Computed values

Crystal  Space group  Theory  Result  experiment
Bi2Li5MgSbSr  R3m  HSE06+D3  theoretical lowest direct bandgap 1.71 eV; theoretical density 5.41 g/cc  -
Mg3CdPo4  P-43m  HSE06  theoretical lowest direct bandgap 1.42 eV  -
LaO4Ta  C2/c  HSEsol  theoretical lowest direct bandgap 5.76 eV; theoretical SOC-corrected band gap 5.58 eV; theoretical density 7.93 g/cc; E_compound − E_competing phases 9 meV/atom  -
B11BeC3  Cm  r²SCAN  theoretical lowest direct bandgap 0.78 eV  -
AgAuGaInSeTe3  P1  HSE06  theoretical lowest direct bandgap 0.94 eV  -
As3Se4Si3W2  P-6  HSE06  theoretical lowest direct bandgap 1.46 eV  -
F5H5Li2Mg3Rb2  Immm  HSE06  theoretical lowest direct bandgap 5.75 eV; theoretical SOC-corrected band gap 4.91 eV  -
BeTe  F-43m  HSE06  theoretical lowest direct bandgap 4.47 eV; theoretical density 5.07 g/cc; E_compound − E_competing phases -500 meV/atom  smallest direct gap = 4.1 eV (zinc blende, 300 K, optical reflection), density = 5.09 g/cm³ (zincblende, calculated (X-ray) density)
Se2Sn3Te  Pnma  HSE06  theoretical lowest direct bandgap 0.86 eV  -
AlO3Rh  R-3  r²SCAN  theoretical lowest direct bandgap 1.90 eV  -
InS  C2/m  r²SCAN  theoretical lowest direct bandgap 2.06 eV  InS (β, orthorhombic): smallest direct gap = 2.58 eV
MgSn2O5  C2/c  HSE06  theoretical lowest direct bandgap 3.92 eV; theoretical density 5.98 g/cc; E_compound − E_competing phases 57 meV/atom  -
In4C6Te5  P3  HSE06  theoretical lowest direct bandgap 0.05 eV  -
Cs2Ge2O3  I2_13  r2SCAN+rVV10  theoretical lowest direct bandgap 1.86 eV  -
BiAsO3  P213  HSE06  theoretical lowest direct bandgap 4.40 eV; theoretical density 6.24 g/cc; E_compound − E_competing phases 33 meV/atom  -
AsKLiNa  R3m  HSE06  theoretical lowest direct bandgap 0.80 eV  -
Cd3Sb2O8  C2/c  HSE06  theoretical lowest direct bandgap 2.27 eV  -
S4Sc2Sr  Pnma  HSE06  theoretical lowest direct bandgap 2.29 eV; theoretical SOC-corrected band gap 2.28 eV  -
O7PbTi3  P2_1/m  HSE06  theoretical lowest direct bandgap 3.79 eV; theoretical density 5.77 g/cc; E_compound − E_competing phases -3 meV/atom  density = 5790 kg/m³, or 5.79 g/cm³ (monoclinic)
BiCaNaRb2Se  P4/nmm  HSE06  theoretical lowest direct bandgap 1.74 eV  -
LiS2V  R3m  HSE06  theoretical lowest direct bandgap 1.63 eV  -
CsF5GaLi  C2/c  HSE06  theoretical lowest direct bandgap 8.44 eV  -
HOSc  Pnma  HSE06  theoretical lowest direct bandgap 3.71 eV; theoretical density 3.46 g/cc; E_compound − E_competing phases 24 meV/atom  -
Lu2O7Si2  P2_1/c  HSE06  theoretical lowest direct bandgap 6.71 eV  Lu2O7Si2 (C2/m): optical gap = 7.15 eV (10 K, exciton peak in synchrotron VUV luminescence excitation)